{"formula": "α-Ga2O3", "sg": "R-3c", "case": "+2.4% biaxial strain in the (0001) plane", "measured": "Ga2O3 (corundum, R-3c): highest zone-centre phonon 686.7 cm⁻¹ (film, Raman scattering)", "xc": "r2SCAN meta-GGA", "remark": "without LO-TO splitting", "maximum zone-center phonon frequency (no LO-TO splitting) [1/cm]": 666}
{"formula": "tetragonal WSi2", "case": "+2.4% [110] uniaxial strain, lateral dimensions fixed", "measured": "WSi2 (I4/mmm): highest zone-centre phonon 450 cm⁻¹ (film, Raman scattering)", "xc": "GGA-PBEsol", "remark": "without LO-TO splitting", "maximum zone-center phonon frequency (no LO-TO splitting) [1/cm]": 442}
{"formula": "cristobalite-type BAsO4", "xc": "DFT-LDA", "remark": "without LO-TO splitting", "maximum zone-center phonon frequency (no LO-TO splitting) [1/cm]": 939}
{"formula": "ZrHf3C3O", "sg": "Pmmm", "xc": "MACE-MPA-0 (machine-learned potential)", "remark": "without LO-TO splitting", "maximum zone-center phonon frequency (no LO-TO splitting) [1/cm]": 585}
{"formula": "Ba2Ag2PBi", "sg": "P-6m2", "xc": "GGA-PBEsol", "remark": "without LO-TO splitting", "maximum zone-center phonon frequency (no LO-TO splitting) [1/cm]": 166}
{"formula": "TaLuMg2O6", "sg": "P4/mmm", "xc": "GGA-PBEsol", "remark": "without LO-TO splitting", "maximum zone-center phonon frequency (no LO-TO splitting) [1/cm]": 846}
{"formula": "GeSi2", "sg": "Imma", "xc": "DFT-LDA", "remark": "without LO-TO splitting", "maximum zone-center phonon frequency (no LO-TO splitting) [1/cm]": 506}
{"formula": "alpha-Zr", "sg": "P63/mmc", "case": "-2.4% biaxial strain in the (0001) plane", "xc": "r2SCAN meta-GGA", "remark": "without LO-TO splitting", "maximum zone-center phonon frequency (no LO-TO splitting) [1/cm]": 157}
{"formula": "B2NP", "sg": "R3m", "xc": "GFN1-xTB (tight binding)", "remark": "without LO-TO splitting", "maximum zone-center phonon frequency (no LO-TO splitting) [1/cm]": 953}
{"formula": "cubic perovskite SnPbO3", "xc": "GGA-PBEsol", "remark": "without LO-TO splitting", "maximum zone-center phonon frequency (no LO-TO splitting) [1/cm]": 676}
{"formula": "C", "sg": "Ia-3", "measured": "C (diamond, Fd-3m): highest zone-centre phonon 1332 cm⁻¹ (single crystal, T2g, Raman)", "xc": "DFT-LDA", "remark": "without LO-TO splitting", "maximum zone-center phonon frequency (no LO-TO splitting) [1/cm]": 1354}
{"formula": "gray tin (Sn)", "case": "(001) biaxial strain, ε_∥ = +1.5%, ε_⊥ = 0", "measured": "Sn (alpha-Sn, diamond structure, Fd-3m): highest zone-centre phonon 197 cm⁻¹ (film, Raman spectroscopy)", "xc": "r2SCAN meta-GGA", "remark": "without LO-TO splitting", "maximum zone-center phonon frequency (no LO-TO splitting) [1/cm]": 181}